Crystal; Space group; Case; Functional; Remark; Result; experiment
CoPdTe4; P2/m; -2.4% biaxial strain in the (001) plane, other dimensions held; DFT (r2SCAN); -; density of states within about 0.2 eV of the Fermi energy 0.328 states/eV per atom; -
zinc oxide; No. 123; +1.2% biaxial strain in the (001) plane; hybrid DFT (HSE06); doubtful: the step to a band edge, which was taken from another method's bands, may not hold here; calculated Eg 1.12 eV; unstrained ZnO (P63mc): band gap 3.24 eV (powder, diffuse reflectance)
Mn₂Co₄GeSb; No. 166; -1% biaxial strain in the (0001) plane; DFT (PBEsol); -; magnetic moment 1.34 μB/atom; -
SnPt₂MoS₈; No. 8; -; rVV10; -; V/N 20.7 Å^3/atom; -
ordered Ge₀.₃₇₅Si₀.₆₂₅; No. 6; -; Tersoff (force field); -; V/N 21.0 Å^3/atom; -
ScGeBi₃S₇; No. 156; -; rev-vdW-DF2; -; formation energy from the elements -0.76 eV per atom; -
CuAl₃; No. 123; -; DFT (PBE); -; lowest optical phonon frequency at Γ (imaginary shown as negative) 115.4 cm-1; -
Ba₂CaB₂O₆; No. 12; -; DFT (PBEsol); -; "unit-cell edge length a 9.654 angstrom; unit-cell parameter b 5.424 angstrom; c lattice constant 6.602 angstrom; mass per unit volume 4.784 g/cm^3; nearest-neighbor distance averaged over all atoms 1.721 angstrom; ∠(a, c) of the conventional cell 119.8 degrees"; a = 9.636, b = 5.432, c = 6.635 Å (crystal structure determination by diffraction, on the paper's own axes)